Calculated properties

ScInO3 (R32), at 4 GPa by DFT (PBEsol) → volume per atom 12 A^3/atom
Ge5N8Sn (No. 6), -1.2% biaxial strain in the (001) plane by PET-OMat-S (machine-learned potential) → volume per atom 13 A^3/atom
A-type yttrium oxide, -1% biaxial strain in the (10-10) plane by DFT (PBEsol) → volume per atom 13 A^3/atom; vs measured: unstrained Y2O3 (Ia-3): volume 15.07 Å³/atom (298 K, diffraction)
tetragonal rutile tin dioxide by SevenNet-l3i5 (machine-learned potential) → volume per atom 13 A^3/atom; vs measured: volume 11.91 Å³/atom (diffraction)
NiSi2Ti (No. 123), +2.4% uniaxial strain along [001] by DFT (PBE) → volume per atom 13 A^3/atom
Ag7AuInSn (No. 6), -0.8% uniaxial strain along [001] by DFT (PBEsol) → volume per atom 18 A^3/atom
AlLuO8Ta2 (No. 3) by MACE-MPA-0 (machine-learned potential) → volume per atom 12 A^3/atom
AgSeTe2 (No. 139), -1.5% uniaxial strain along [001] by r2SCAN meta-GGA → volume per atom 26 A^3/atom
KNaSe (No. 62) by WC → volume per atom 28 A^3/atom; vs measured: volume 28.00 Å³/atom (diffraction)
Al2GaIn3N6 (No. 156), +1.6% uniaxial strain along [11-20] by PET-OMat-S (machine-learned potential) → volume per atom 14 A^3/atom
O4SiSn (No. 82) by r2SCAN meta-GGA → volume per atom 18 A^3/atom
Li2NbO6Ta (No. 83) by DFT (PBEsol) → volume per atom 11 A^3/atom
F2Na2Ni2O3 (No. 5) by PBE+U → volume per atom 15 A^3/atom
GeSSe (No. 156) by PBE+D3(BJ) → volume per atom 21 A^3/atom
Ag3Ni3Sn2 (No. 115) by DFT (PBE) → volume per atom 16 A^3/atom
LiNaTe2 (No. 194), at 1.5 GPa by SevenNet-0+D3(BJ) (machine-learned potential) (remark: doubtful: it relaxed to a cell whose proportions differ from the given one's by over 8%) → volume per atom 26 A^3/atom
AlN4Sc2Y (No. 10) by PET-MAD-S 1.6+D3(BJ) (machine-learned potential) → volume per atom 11 A^3/atom
CdO6Zn5 (No. 8) by DFT-LDA → volume per atom 12 A^3/atom
C4MoNbTa2 (No. 12), -1.5% biaxial strain in the (100) plane by DFT (PBEsol) → volume per atom 11 A^3/atom
Si8Ti3V (No. 21), +2% biaxial strain in the (001) plane by DFT (PBEsol) → volume per atom 14 A^3/atom
CsN2 (No. 139) by PET-OMAD-S (machine-learned potential) → volume per atom 25 A^3/atom
Cu2MnSn (Cmcm), -2.25% biaxial strain in the (100) plane by r2SCAN meta-GGA → volume per atom 15 A^3/atom; vs measured: unstrained Cu2MnSn (Fm-3m): volume 14.72 Å³/atom (diffraction)
O8TaW3 (No. 10) by PET-OMAD-S (machine-learned potential) → volume per atom 11 A^3/atom
Hf2KO6Sc (No. 38) by r2SCAN meta-GGA → volume per atom 14 A^3/atom
As7GaIn6 (No. 160), -0.5% biaxial strain in the (0001) plane by DFT (PBE) → volume per atom 29 A^3/atom
MoTa (No. 65), -0.8% biaxial strain in the (001) plane by EAM (force field) → volume per atom 16 A^3/atom
O6Sr2TiZr (No. 99), at 2 GPa by PET-MAD-S 1.6 (machine-learned potential) → volume per atom 13 A^3/atom
Mo5N8W3 (No. 164) by vdW-DF-C09 → volume per atom 10 A^3/atom
HfMnO6Ti2 (No. 146) by PET-OMat-S (machine-learned potential) → volume per atom 11 A^3/atom
Na3H6TaO7 (R3) by DFT (PBE) → volume per atom 10 A^3/atom
TiAs (titanium arsenide) (No. 194) by PET-OMat-S (machine-learned potential) → volume per atom 17 A^3/atom
Cr4Cu3GdO12 (No. 71) by PBE+U → volume per atom 10 A^3/atom